Simulation summary

YB6 (Pm-3m) by MACE-MPA-0 (machine-learned potential) → longitudinal speed of sound in a polycrystal 8.008 km/s, transverse speed of sound in a polycrystal 3.705 km/s, elastic Debye temperature 577.8 K [expt.: Debye temperature = 922 K]
intermetallic Zr$_2$Co$_2$In (P4/mbm), uniaxial [100] strain of -3% by PBEsol → lattice constant c 3.303 Å, density 8.464 g/cm³, mean distance to the nearest neighbour 2.602 Å, shortest distance from Zr to its first shell of neighbours 2.617 Å, longest distance from Zr to its first shell of neighbours 2.721 Å, mean transverse strain 1.153 % [expt.: unstrained Zr2Co2In (P4/mbm): a = 7.205, c = 3.316 Å (powder, X-ray diffraction)]
Cd$_5$S$_2$SeTe$_2$ (R3m), uniaxial [0001] strain of -2.25% by r2SCAN → mean transverse strain 0.697 %
Ga$_3$InN$_2$As$_2$ (Pm), (001) in-plane biaxial strain of +2.25% by PBEsol → volume 17.9 Å³/atom
tungsten zirconium sulfide WZrS$_4$ (P$\bar{6}$m2), with the lattice vectors of WMoS$_4$ by PBE+D3(BJ) → mean distance to the nearest neighbour 2.443 Å, mean distance from the Zr site to its 6 nearest neighbours 2.482 Å
Ta$_3$SiGe$_4$ (P$\bar{4}$3m) by PBE (remark: doubtful: it includes the strain energy of another functional's geometry) → formation energy 0.88 eV/atom
Hg5Se4Te (I-4m2) by Stillinger-Weber (force field) → bulk modulus 49 GPa
BeCd2HgTe4 (Pm), +1.5% biaxial strain in the (010) plane, other dimensions held by PBE → electron effective mass 0.06 m_e